Calculated properties

Calculations on AlIn5N4As2 (Cm, No. 8) with GGA-PBE yield an atomic volume of 19 Å^3/atom.

Calculations on CdSiN2 (R3m, No. 160) with PET-MAD-S 1.6+D3(BJ) (machine-learned potential) yield an atomic volume of 12 Å^3/atom.

With GGA-PBEsol, we obtain for InSc2YN4 (I-4m2, No. 119) an atomic volume of 12 Å^3/atom.

With GGA-PBEsol, we obtain for germanium telluride (P4/nmm, No. 129) an atomic volume of 26 Å^3/atom. As measured, GeTe (Fm-3m) has a volume of 26.81 Å³/atom (diffraction).

With PET-OMat-S (machine-learned potential), we obtain for AlIn2BSb2As2 (Cmm2, No. 35) an atomic volume of 27 Å^3/atom.

Calculations on NiFeB2 (Pmc2_1, No. 26) with MACE-MPA-0 (machine-learned potential) yield an atomic volume of 8 Å^3/atom.

With GGA-PBE, we obtain for SnPbSi4Ge6 (Pm) an atomic volume of 25 Å^3/atom.

With PBE+D3(BJ), we obtain for Mg2SO (P4/mmm, No. 123) an atomic volume of 14 Å^3/atom.